Calculated properties

Nb4N5 (I4/m), compare: mixture
functional: BEEF-vdW
E_f (BEEF-vdW): -0.965 eV atom⁻¹
BEEF-vdW ensemble spread in E_form: 0.214 eV atom⁻¹
ensemble error estimate for the energy with respect to the mixture of competing phases: 11 meV atom⁻¹
proportion of ensemble members predicting it to be more stable than the competing-phase mixture: 1 %

CdAl₂O(BO₃)₂ (101̄4) (R32, no. 155)
functional: r2SCAN
ionization potential: 7.59 eV

Cu₂SiTe₃ (Cc, no. 9)
functional: r2SCAN+rVV10
ρ_calc: 5.82 g/cm3
E_compound − E_competing phases: 21 meV atom⁻¹
cohesion energy: 3.52 eV atom⁻¹
measured: Cu2SiTe3 (cubic or tetragonal): density 5.69 g/cm³ (X-ray density, X-ray diffraction)

Ba₂CuOsO₆ (1 0 1) (I4/m, no. 87)
functional: r2SCAN
surface energy σ: 0.60 J/m²

Mg4CdO5 (C2/m)
functional: r2SCAN
ε_elec from r2SCAN: 3.43

TiGeO₄ (P2/c, no. 13)
functional: HSE06
calculated E_g^dir: 4.25 eV
calculated E_g (with SOC): 3.94 eV

Rh₂FeGa (I4/mmm, no. 139)
functional: r2SCAN
ρ_calc: 10.25 g/cm3
E_compound − E_competing phases: -30 meV atom⁻¹
cohesion energy: 5.15 eV atom⁻¹
electronic DOS g(E_F): 0.49 per eV per atom

Ba3Fe2O6 (Cmce)
functional: r2SCAN+U
ρ_calc: 5.27 g/cm3
E_compound − E_competing phases: 74 meV atom⁻¹

AlNb₃O₉ (P6̄c2, no. 188)
functional: r2SCAN
ΔH_f: -2.79 eV atom⁻¹

Ba₂NiZn (R3m, no. 160)
functional: r2SCAN+rVV10
magnetization M: 0.00 Bohr magnetons per atom

Hf₃O₃N₂ (Cmcm, no. 63)
functional: G₀W₀@r2SCAN
lowest direct E_g^QP (G0W0 from r2SCAN): 5.17 eV
energy of the minimum direct gap above E_g in r²SCAN-based G₀W₀: 0.18 eV

Ti₂PdCu₂ (P4/nmm, no. 129)
functional: the RPA on the bulk modulus (on r2SCAN's orbitals)
RPA bulk modulus: 147 GPa

MgCoGe (P4/nmm, no. 129)
functional: r2SCAN
remark: the magnetic order is undecided
max. atomic moment: 0.36 μB
saturation magnetization: 0.00 T
abs((N_↑ − N_↓)/(N_↑ + N_↓)) at E_F: 0.00 %
energy of the lowest non-ferromagnetic order relative to the ferromagnetic state: -1 meV per magnetic atom

Al₄CO₄ (Cmc2₁, no. 36)
functional: SCAN
ρ_calc: 2.76 g/cm3

Sc2WO6 (P42/mnm)
functional: r2SCAN
mean discharge potential against lithium with a lower cut-off of 0.05 V: 1.50 V
specific capacity for lithium down to 0.05 V: 435 mAh/g
ΔV/V_0 after Li uptake to a lower cutoff of 0.05 V: 37 %

half-Heusler TiPtSn
functional: HSE06
calculated E_g^dir: 2.18 eV
calculated E_g (with SOC): 1.25 eV

Y₂Ru (I4/mcm, no. 140)
functional: r2SCAN
ρ_calc: 6.31 g/cm3
E_compound − E_competing phases: 29 meV atom⁻¹
cohesion energy: 5.15 eV atom⁻¹
electronic DOS g(E_F): 0.61 per eV per atom

K₂Mn₂Si₃O₉ (1 0 0) (Pc, no. 7)
functional: r2SCAN
surface energy σ: 0.86 J/m²

orthorhombic CaSnO₃
functional: r2SCAN
average volume per atom: 12.4 Å³ per atom
measured: volume 12.42 Å³/atom (diffraction)

TaFe2 (P63/mmc)
functional: r2SCAN+DMFT at 600 K with a fixed double counting
magnetic-ion character at the poorer band edge in DMFT, set to 0 if gapless or if a wide band determines the gap: 0.00 %

NiAs-type CrSe (213̄0)
functional: r2SCAN
surface energy σ: 0.60 J/m²

Hf₄BN₃ (Pm3̄m, no. 221)
functional: a learned potential, Reuss's bound at 300 K, on a structure that the potential relaxed and DFT didn't
Reuss bulk modulus at 300 K from a machine-learning interatomic potential: 247.9 GPa

Ta₂NbOs (2 1 1) (Fm3̄m, no. 225)
functional: r2SCAN
surface energy σ: 3.16 J/m²

ZnMnSe2 (R3m), (11-20) surface, another cut
functional: r2SCAN
surface energy σ: 0.48 J/m²

AgMgGaSe₃ (Cc, no. 9)
functional: r2SCAN
calculated band-gap energy: 1.61 eV

NiFeO(PO₄) (Pnma, no. 62)
functional: r2SCAN
ΔH_f: -1.93 eV atom⁻¹

HgSbP (I2₁2₁2₁, no. 24)
functional: r2SCAN
average volume per atom: 27.0 Å³ per atom

Sc₂Ti₂O₇ (C2/m, no. 12)
functional: r2SCAN
G: 51.6 GPa
modulus of elasticity: 139 GPa

Ti₆Ge₅ (Ibam, no. 72)
functional: the RPA on the volume (on r2SCAN's orbitals)
volume in the random-phase approximation: 15.87 Å³ per atom
measured: volume 16.00 Å³/atom (diffraction)

Ni₃CdGe₂ (P6/mmm, no. 191)
functional: r2SCAN
G: 62 GPa
modulus of elasticity: 163 GPa

CaPt₄Ge₂ (1 0 0) (P4₂/mnm, no. 136)
functional: r2SCAN
E_vac − E_F: 3.39 eV

NiRh6Ga5 (Immm), (112) surface
functional: r2SCAN
E_vac − E_F: 4.51 eV